Cd2InAsS2 (Pmn21) by DFT-HSE06 => computed minimum direct energy gap 0.88 eV, computed electronic band gap Eg with SOC included 0.86 eV, volumetric mass density 5.00 g/cm3, energy above the convex hull of competing phases 17 meV atom⁻¹
Si3F10 (#5) by DFT-HSE06 => computed minimum direct energy gap 3.26 eV, volumetric mass density 1.79 g/cm3, energy above the convex hull of competing phases 48 meV atom⁻¹
KSrIrWO6 (#216) by r2SCAN+U => computed minimum direct energy gap 1.57 eV
GaN3 (#215) by DFT-HSE06 => computed minimum direct energy gap 4.42 eV, computed electronic band gap Eg with SOC included 4.39 eV, volumetric mass density 0.55 g/cm3, energy above the convex hull of competing phases 888 meV atom⁻¹
LiBF4 (#63) by DFT-HSE06 => computed minimum direct energy gap 11.58 eV
MgIn2Te4 (#82) by DFT-HSE06 => computed minimum direct energy gap 2.03 eV
CuVF6 (#2) by DFT-HSE06 => computed minimum direct energy gap 3.41 eV
MoGeSi (#153) by DFT-HSE06 => computed minimum direct energy gap 0.95 eV
CaTa2O6 (#162) by r2SCANh => computed minimum direct energy gap 5.67 eV, computed electronic band gap Eg with SOC included 5.65 eV, volumetric mass density 6.94 g/cm3, energy above the convex hull of competing phases 46 meV atom⁻¹ [measured: CaTa2O6 (phase not stated): band gap 4.0 eV]
AgTcO4 (#141) by DFT-HSE06 => computed minimum direct energy gap 3.15 eV, computed electronic band gap Eg with SOC included 3.07 eV
LiGaTe2 (#115) by r2SCAN+rVV10 => computed minimum direct energy gap 1.08 eV [measured: LiGaTe2 (I-42d): band gap 2.41 eV]
CdSe2 (#61) by HSEsol => computed minimum direct energy gap 1.40 eV, volumetric mass density 6.18 g/cm3, energy above the convex hull of competing phases 61 meV atom⁻¹